Computed values

Q: What does DFT-r2SCAN give for cubic VTaMoIr (F-43m)?
A: The near-Fermi-level density of states (DOS, window half-width ≈ 0.2 eV) is 0.855 states/eV per atom, the average Fermi velocity is 3.210 10⁵ m/s, the Hill-averaged shear modulus G_H is 116.2 GPa, the modulus of elasticity (Hill average) is 304.2 GPa, the C11 is 440.8 GPa and the C12 is 179.4 GPa.

Task: estimate the MACE-MPA-0 (machine-learned potential) result for hexagonal Hf3GeN2 (P63/mmc) (remark: without LO-TO splitting).
Answer: highest phonon wavenumber at q = 0 (without LO–TO splitting) 428 cm-1

Q: What does r2SCAN+D3(BJ) give for rhombohedral In4Te2SeS (R3m)?
A: The a is 4.144 Å, the cell length c is 51.15 Å, the mass per unit volume is 5.405 g cm⁻³ and the mean NN distance is 2.713 Å.

Q: What does PET-OMat-S (machine-learned potential) give for tetragonal WMo2Pt2 (I4mm) (remark: without LO-TO splitting)?
A: The highest phonon wavenumber at q = 0 (without LO–TO splitting) is 235 cm-1.

Q: What does DFT-r2SCAN give for tetragonal KAuSe2 (P4/mbm)?
A: The C33 is 98.66 GPa, the C44 is 7.92 GPa, the Poisson's ratio (Voigt–Reuss–Hill average) is 0.291, the polycrystalline longitudinal sound velocity is 2.641 km s⁻¹, the S-wave velocity of the polycrystalline material is 1.435 km s⁻¹ and the Debye temperature Θ_D from the average sound velocity is 157.1 K.

Task: estimate the AM05 result for rhombohedral LaCuO3 (-0.5% biaxial strain in the (0001) plane).
Answer: near-Fermi-level density of states (DOS, window half-width ≈ 0.2 eV) 0.281 states/eV per atom

Task: estimate the v2-sregTM result for orthorhombic Pd3S (Cmcm) (+3% uniaxial strain along [100], other dimensions held).
Answer: near-Fermi-level density of states (DOS, window half-width ≈ 0.2 eV) 0.423 states/eV per atom

Q: What does PET-OMat-S (machine-learned potential) give for BaCa3S4 (Cmmm)?
A: The mean atomic volume is 26.0 Å^3/atom.

Task: estimate the DFT-PBEsol result for LaGaO3 (Imma).
Answer: mean atomic volume 11.7 Å^3/atom
Measurements on LaGaO3 (Pnma) find a volume of 11.78 Å³/atom (diffraction).

Task: estimate the HSEsol result for monoclinic Sb2AsS2 (C2/m).
Answer: calculated VBM–CBM gap 0.58 eV

Q: What does DFT-PBEsol give for rhombohedral B7As3Sb4 (R3)?
A: The hole effective mass (harmonic mean over directions) is 0.226 m_0.

Task: estimate the DFT-HSE06 result for hexagonal Co4PdCu (P-6) (+1.6% uniaxial strain along [11-20]) (remark: doubtful: the cells may be in different spin or electronic states, so their differences needn't come from the stated change).
Answer: near-Fermi-level density of states (DOS, window half-width ≈ 0.2 eV) 0.389 states/eV per atom, DOS spin polarization near E_F -31.64 % and maximum spin magnetic moment on a single atom 2.207 Bohr magnetons

Task: estimate the PET-MAD-S 1.6 (machine-learned potential) result for rhombohedral LiAg2InCl6 (R3).
Answer: enthalpy of formation -1.22 eV/atom

Task: estimate the GFN1-xTB (tight binding) result for rocksalt TiC (Fm-3m) (+1% uniaxial strain along [110]).
Answer: mean atomic volume 9.8 Å^3/atom
When unstrained TiC (Fm-3m) is measured, the volume is 10.13 Å³/atom (diffraction).

Q: What does DFT-r2SCAN give for monoclinic Cu3Al5 (C2/m) (at 4 GPa)?
A: The a is 11.23 Å, the cell length b is 2.738 Å, the cell length c is 8.683 Å, the mass per unit volume is 5.008 g cm⁻³, the mean NN distance is 2.548 Å and the minimum first-shell distance around Cu is 2.545 Å.

Task: estimate the HSE06+D3(BJ) result for triclinic C7H6N4O (P-1).
Answer: calculated direct gap E_g,dir 3.060 eV and hole effective mass (harmonic mean over directions) 4.631 m_0

Q: What does DFT-HSE06 give for hexagonal Li4IrAuIn2 (P-6m2) (on the lattice of Mg4IrAuIn2)?
A: The calculated VBM–CBM gap is 0.00 eV.

Task: estimate the DFT-r2SCAN result for Ga3NAs2 (I-4m2).
Answer: mass per unit volume 5.606 g cm⁻³, mean NN distance 2.248 Å, a 3.755 Å, cell length c 15.67 Å and ⟨d⟩ from the N site to its 4 NNs 2.106 Å

Task: estimate the r2SCAN+rVV10 result for rutile SnO2 (P42/mnm) (-0.8% uniaxial strain along [110]).
Answer: E(ε) − E(0) 0.899 meV atom⁻¹ and uniaxial stress (tension positive) -3.022 GPa

Q: What does DFT-r2SCAN give for SrNiSeO6 (P312)?
A: The electron effective mass is 2.23 m_0.

Q: What does TASK give for tetragonal MgHgSn2As4 (I-4)?
A: The calculated direct gap E_g,dir is 0.666 eV.

Q: What does SevenNet-0 (machine-learned potential) give for trigonal LuInPbCl6 (P312) (remark: without LO-TO splitting)?
A: The highest phonon wavenumber at q = 0 (without LO–TO splitting) is 250 cm-1.

Task: estimate the HSE12 result for rhombohedral W2Co3Cu (R-3m).
Answer: near-Fermi-level density of states (DOS, window half-width ≈ 0.2 eV) 0.300 states/eV per atom, DOS spin polarization near E_F -8.95 %, Hill-averaged shear modulus G_H 84.85 GPa, modulus of elasticity (Hill average) 227.3 GPa, C11 389.0 GPa and C12 181.6 GPa

Task: estimate the MACE-MPA-0 (machine-learned potential) result for monoclinic Ca2Ta2O7 (C2/m).
Answer: mean atomic volume 16.5 Å^3/atom
Measurements on Ca2Ta2O7 (Fd-3m) find a volume of 12.67 Å³/atom (diffraction).